{"formula": "lead bismuth niobium oxide (Pb2BiNbO6)", "sg": "P4/mmm", "xc": "DFT-PBEsol", "mean density of states in a window of roughly ±0.2 eV centred on E_F [states/eV per atom]": 0.213}
{"formula": "β-CuI", "sg": "P-3m1", "xc": "r2SCAN+rVV10", "calculated band gap E_g [eV]": 2.09, "observed": "CuI (γ, F-43m): band gap = 3.1 eV (direct)"}
{"formula": "Mg3BN3", "sg": "P4/mmm", "case": "+3.6% shear deformation between [110] and [001]", "xc": "DFT-PBEsol", "remark": "without LO-TO splitting", "highest phonon wavenumber at q = 0 (without LO–TO splitting) [1/cm]": 1740}
{"formula": "orthorhombic CuGeO3", "sg": "Pmma", "xc": "DFT (LDA)", "remark": "not the ground state; doubtful: it includes the strain energy of another functional's geometry", "E_f [eV/atom]": -1.45}
{"formula": "Sc2GeSb2Te7", "sg": "P-3m1", "case": "+1% biaxial strain in the (0001) plane", "xc": "DFT (LDA)", "volume per atom [Å3/atom]": 28.9}
{"formula": "Co-Cu-Sn compound CoCuSn4", "sg": "P4/mmm", "xc": "DFT (LDA)", "E_f [eV/atom]": -0.09}
{"formula": "Ga2AlB2P5", "sg": "Cm", "xc": "DFT-r2SCAN", "conduction-band effective mass [mₑ]": 0.33}
{"formula": "Ag-Zr-Sn compound AgZr6Sn", "sg": "P-6m2", "xc": "PET-OMAD-S (machine-learned potential)", "Hill shear modulus [GPa]": 32.83, "Hill-averaged Young's modulus [GPa]": 88.90, "elastic stiffness coefficient c11 [GPa]": 143.6, "elastic stiffness coefficient c12 [GPa]": 92.83, "elastic stiffness coefficient c13 [GPa]": 68.63, "elastic stiffness coefficient c33 [GPa]": 165.3}
{"formula": "L12 VIr3", "case": "under 6 GPa pressure", "xc": "HSE12+SOC", "calculated band gap E_g [eV]": 0.00}
{"formula": "hafnium sulfide (HfS2)", "sg": "R-3m", "xc": "HISS", "calculated band gap E_g [eV]": 2.09, "observed": "HfS2 (1T, CdI2-type, P-3m1): band gap = 1.99 eV (300 K, optical absorption)"}
{"formula": "YGaCO", "sg": "R-3m", "case": "-4.5% uniaxial strain along [1-100]", "xc": "DFT-PBEsol", "E(ε) − E(0) [meV per atom]": 24.18, "axial stress under uniaxial loading (tensile positive) [GPa]": -12.83}
{"formula": "sodium copper carbide (NaCuC2)", "sg": "P4/mmm", "case": "ε_biax = -1% in the (110) plane", "xc": "r2SCAN+D4", "remark": "without LO-TO splitting", "highest phonon wavenumber at q = 0 (without LO–TO splitting) [1/cm]": 2037}
{"formula": "W3Ge5As", "sg": "C2", "xc": "DFT (LDA)", "E_f [eV/atom]": 0.13}
{"formula": "potassium lanthanum titanium oxide (KLaTi2O6)", "sg": "C2/m", "case": "-2% axial strain in the [010] direction", "xc": "DFT-r2SCAN", "largest Ti–ligand distance in the first coordination shell [Å]": 1.953, "average Poisson strain [%]": 0.447}
{"formula": "MgNa2SiSe4", "sg": "I-42m", "xc": "DFT-PBEsol", "static relative permittivity": 7.0}
{"formula": "strontium zirconium oxide (SrZrO3)", "sg": "R-3c", "xc": "DFT-HSE06", "E_f [eV/atom]": -3.46, "observed": "SrZrO3 (Pnma): formation enthalpy = -1767.3 kJ/mol (298 K)"}
{"formula": "SrSnS2", "sg": "Cm", "xc": "DFT (LDA)", "remark": "doubtful: it includes the strain energy of another functional's geometry", "E_f [eV/atom]": -1.41}
{"formula": "Na-Ca-Bi compound NaCaBi", "sg": "F-43m", "xc": "DFT-PBEsol", "E_f [eV/atom]": -0.66}
{"formula": "Ca3Pt2Au", "sg": "P4/mmm", "xc": "DFT-HSE06", "calculated band gap E_g [eV]": 0.00}
{"formula": "hafnium lead oxide (HfPbO4)", "sg": "I-4m2", "case": "lattice fixed to that of HfSnO4", "xc": "DFT-HSE06", "calculated minimum direct band gap [eV]": 3.909}
{"formula": "Ba4SnSiO8", "sg": "Pm", "xc": "DFT-HSE06", "crystal density [g cm⁻³]": 5.206, "average nearest-neighbor distance [Å]": 2.030, "unit-cell edge length a [Å]": 6.011, "b [Å]": 6.178, "unit cell dimension c [Å]": 7.524, "conventional-cell β [deg]": 109.8}
{"formula": "indium aluminum nitride (InAl5N6)", "sg": "R3", "xc": "DFT-PBEsol", "elastic stiffness coefficient c33 [GPa]": 337.1, "elastic stiffness coefficient c44 [GPa]": 94.75, "isotropic Poisson ratio (VRH)": 0.266, "Vickers hardness H_V from an empirical formula [GPa]": 15.82, "polycrystalline longitudinal sound velocity [km s⁻¹]": 8.925, "transverse elastic wave velocity in the polycrystal [km s⁻¹]": 5.040}
{"formula": "LiInS2", "sg": "Pmn21", "xc": "PET-OMAD-S (machine-learned potential)", "volume per atom [Å3/atom]": 22.5, "observed": "LiInS2 (Pna21): volume = 22.43 Å³/atom (diffraction)"}
{"formula": "barium magnesium silicide (Ba2Mg3Si)", "sg": "R-3m", "xc": "SevenNet-0 (machine-learned potential)", "E_f [eV/atom]": -0.16}